The (100) surface of KH2NiPO5 (Pmn21) (5.5 Å film) was studied in DFT-HSE06, where its calculated bandgap energy equals 4.31 eV.

Within HSE03, the (100) face of SrPd2GaSi (No. 129) (8.6 Å film) is found to have a calculated bandgap energy of 0.00 eV.

The (100) face of RbO2F2 (No. 12) (13.3 Å film) was studied in DFT-PBEsol, where its calculated bandgap energy equals 0.00 eV.

Within DFT (LDA), a sheet of GeBi2Se4 (R-3m) (1 layer) is found to have a calculated bandgap energy of 0.70 eV.

A freestanding sheet of NiNb2S4Se2 (No. 12) (2 layers) was studied in HSE03, where its calculated bandgap energy equals 0.00 eV.

Within HISS, the (11-20) face of BaSrPd2P2 (No. 164) (6.2 Å film) is found to have a calculated bandgap energy of 0.00 eV.

Within M06-SX, Ba2HgAs2 (Cmc21) is found to have a calculated bandgap energy of 0.67 eV.

Within BEEF-vdW, ZrIrNiAl (F-43m) is found to have a calculated bandgap energy of 0.00 eV.

ZrSnSe4 (P2/m) was studied in rev-vdW-DF2, where its calculated bandgap energy equals 0.00 eV.

The (10-10) face of MAX-phase Mo2GaC (5.3 Å film) was studied in DFT-HSE06, where its calculated bandgap energy equals 0.00 eV. Measurements on bulk Mo2GaC (P63/mmc) find a band gap of 0 eV (a metal, no gap).

Sn3As2S6 (No. 147) was studied in HISS, where its calculated bandgap energy equals 1.10 eV.

Within HSEsol, the (11-20) face of Hg2Zn2SeTe3 (No. 156) (10.9 Å film) is found to have a calculated bandgap energy of 1.47 eV.

The (001) face of TaW2 (No. 12) (6.1 Å film) was studied in DFT-PBEsol, where its calculated bandgap energy equals 0.00 eV.

Within HISS, the (100) face of Sc2Ti2Sn2O (No. 139) (8.2 Å film) is found to have a calculated bandgap energy of 0.00 eV.

The (101) surface of Sr2YCu3O6 (P4/mmm) (3.6 Å film) was studied in r²SCAN+D3(BJ)-ATM, where its calculated bandgap energy equals 0.00 eV.

Within DFT-HSE06, the (010) face of MgZn2O3 (No. 31) (9.6 Å film) is found to have a calculated bandgap energy of 3.04 eV. In experiments on MgZn2O3 (alloy, P63mc), the band gap is 3.99 eV (film, optical transmission).

Cu4ZnCdSi2S4Se4 (P1) was studied in B3LYP, where its calculated bandgap energy equals 2.26 eV.

The (110) surface of MgZrZn2 (Fm-3m) (6.9 Å film) was studied in AM05, where its calculated bandgap energy equals 0.00 eV.

The (001) face of Ir2NiGe4 (No. 12) (11.1 Å film) was studied in HISS, where its calculated bandgap energy equals 0.00 eV.

Within mBEEF, TiIr4Al5 (P4/mmm) is found to have a calculated bandgap energy of 0.00 eV.

La2Ru2Al (Immm) was studied in r²SCAN+SOC, where its calculated bandgap energy equals 0.00 eV.

Pu2O2S (No. 164) was studied in TASK (remark: doubtful), where its calculated bandgap energy equals 0.00 eV.

IrSbP (No. 14) was studied in DFT-r2SCAN, where its calculated bandgap energy equals 1.08 eV.

The (010) face of AgInHfS3 (No. 63) (15.0 Å film) was studied in DFT-HSE06, where its calculated bandgap energy equals 0.83 eV.